Computed values

Calculations on indium phosphide (InP) (space group P-6m2) with PBEsol yield a DOS near EF (about ±0.2 eV) of 0.494 states/eV per atom, a mean Fermi speed of 8.514 10⁵ m/s and a ΔE relative to the WZ phase of 348.6 meV atom⁻¹.

With PBEsol, we obtain for w-BN (space group P63mc) (-3% (10-10) biaxial strain) a minimum optical phonon frequency ω_min at the Γ point (imaginary modes negative) of 467.6 1/cm.

With PBE, we obtain for α-NaOH (space group Cmcm) (started as P21/m) a volume of 11.3 Å³/atom. As measured, NaOH (P21/m) has a volume of 10.98 Å³/atom (diffraction).

Calculations on sodium tantalum niobium nitride (Na2TaNbN4) (space group C2/m) with PBE yield a volume of 12.1 Å³/atom.

With PW91, we obtain for the Pd-Ni compound PdNi2 (space group C2/c) a DOS near EF (about ±0.2 eV) of 1.624 states/eV per atom, a spin polarisation near the Fermi level of -78.60 % and a highest spin moment of any atom of 0.704 μ_B.

With MACE-MPA-0 (machine-learned potential), we obtain for W2S3Se (space group P-3m1) (remark: doubtful: it includes the strain energy of another functional's geometry) a formation enthalpy of -0.74 eV per atom.

Calculations on alpha-quartz-type GaAsO4 (space group P3121) (+0.8% (10-10) biaxial strain) with PET-MAD-S 1.6 (machine-learned potential) yield a volume of 13.9 Å³/atom. Experimentally, unstrained GaAsO4 (P3121) has a volume of 13.61 Å³/atom (173 K, diffraction).

With PBE, we obtain for titanium vanadium aluminum nitride (Ti2V2AlN3) (space group P63mc) (P = 8 GPa) a length of lattice vector a of 2.926 Å, a c of 22.66 Å, a D_calc of 5.271 g/cm^3, an average nearest-neighbor distance of 2.113 Å, a shortest Ti nearest-neighbour distance of 2.008 Å and a maximum distance from Ti to its first-shell neighbors of 2.109 Å.

Calculations on Co5Pd3 (space group C2/m) with PBEsol yield a theoretical band gap Eg of 0.00 eV.

With PBEsol, we obtain for cesium lithium tin nitride (CsLiSnN2) (space group P-4m2) ((001) in-plane biaxial strain of +1%, no out-of-plane cell relaxation) a hole effective mass (harmonic mean over directions) of 1.551 m_e, an E_strained − E_unstrained of 1.509 meV atom⁻¹ and a half-trace of the in-plane stress tensor (compression negative) of 1.429 GPa.

With PBE, we obtain for GeSi7C8 (space group R3m) a hole effective mass (harmonic mean over directions) of 0.614 m_e.

With r²SCAN, we obtain for barium zirconium titanium oxide (Ba2ZrTiO6) (space group P4mm) (initial space group Cm) a theoretical band gap Eg of 2.97 eV. Measurements on Ba2ZrTiO6 (alloy, Pm-3m) find a band gap of 3.3 eV (diffuse reflectance).

With PET-OMAD-S (machine-learned potential), we obtain for ZrN (space group P63/mmc) (remark: without LO-TO splitting) a highest phonon wavenumber at q = 0 (without LO–TO splitting) of 630 1/cm.

With HSEsol, we obtain for Ga3PAs2 (space group P3m1) a theoretical Eg (direct) of 1.288 eV.

With PBEsol, we obtain for sodium indium sulfide (NaInS2) (space group R-3m) a volume of 20.7 Å³/atom. When it is measured, the volume is 20.76 Å³/atom (diffraction).

Calculations on the Mg-In compound MgIn3 (space group Pm-3m) with r2SCAN+D3(BJ) yield a DOS near EF (about ±0.2 eV) of 0.350 states/eV per atom.

Calculations on TlFeO3 (space group R-3c) with PET-OMat-S (machine-learned potential) yield a B0 of 138 GPa.

Calculations on kalsilite (KAlSiO4) (space group P63) with r²SCAN yield a theoretical Eg (direct) of 5.302 eV.

Calculations on indium aluminum gallium nitride (In3Al2GaN6) (space group P31m) with PBEsol yield an effective mass of electrons of 0.12 m_e.

Calculations on indium gallium aluminum sulfide (In2GaAlS6) (space group R3) (R3-ordered, unlike-pair fraction 50%) with PET-OMAD-S (machine-learned potential) yield a formation enthalpy of -0.69 eV per atom.

With LDA, we obtain for diamond-cubic Ge (space group Fd-3m) a B0 of 73 GPa. In the lab, Ge (Fd-3m) shows a bulk modulus of 77 GPa (diamond cubic).

Calculations on tin bismuth fluoride (SnBiF) (space group P-6m2) with PET-MAD-S 1.6 (machine-learned potential) yield a formation enthalpy of -0.74 eV per atom.

With r2SCAN+rVV10, we obtain for tungsten molybdenum oxide (WMoO4) (space group P-6m2) (remark: without LO-TO splitting) a highest phonon wavenumber at q = 0 (without LO–TO splitting) of 749 1/cm.

Calculations on the Y-Mn-Ga compound Y3Mn4Ga4 (space group Immm) with PBE yield a length of lattice vector a of 4.388 Å, a unit-cell edge length b of 6.689 Å and a c of 14.14 Å.

With PBE+D3(BJ), we obtain for AlB5N6 (space group P-62m) (+3% biaxial strain in the (0001) plane) a volume of 10.0 Å³/atom.

With BLYP, we obtain for the Pt-Zn-Sn compound Pt3Zn3Sn2 (space group Pm) (remark: doubtful: it relaxed to a cell whose proportions differ from the given one's by over 8%) a DOS near EF (about ±0.2 eV) of 0.331 states/eV per atom.

Calculations on TaGa3 (space group I4/mmm) (+2% biaxial strain in the (001) plane) with PBEsol (remark: without LO-TO splitting) yield a highest phonon wavenumber at q = 0 (without LO–TO splitting) of 205 1/cm.

Calculations on K2O (space group Fm-3m) with PBEsol yield a volume of 21.3 Å³/atom. When K2O (Fm-3m) is measured, the volume is 22.22 Å³/atom (diffraction).

Calculations on ScB2N3 (space group P-6m2) with rev-vdW-DF2 yield a volume of 10.6 Å³/atom.

Calculations on barium silicide (BaSi2) (space group P6/mmm) with PW91 yield a DOS near EF (about ±0.2 eV) of 0.642 states/eV per atom and a mean Fermi speed of 5.342 10⁵ m/s.

Calculations on willemite-II Si3N4 (space group I-43d) (+3% uniaxial strain parallel to [001]) with PBEsol (remark: doubtful) yield a hole effective mass (harmonic mean over directions) of 1.337 m_e.

With PBE, we obtain for cesium lanthanum tantalum oxide (Cs2LaTa2O8) (space group P4/mmm) (-0.8% uniaxial strain parallel to [100]) a volume of 18.1 Å³/atom.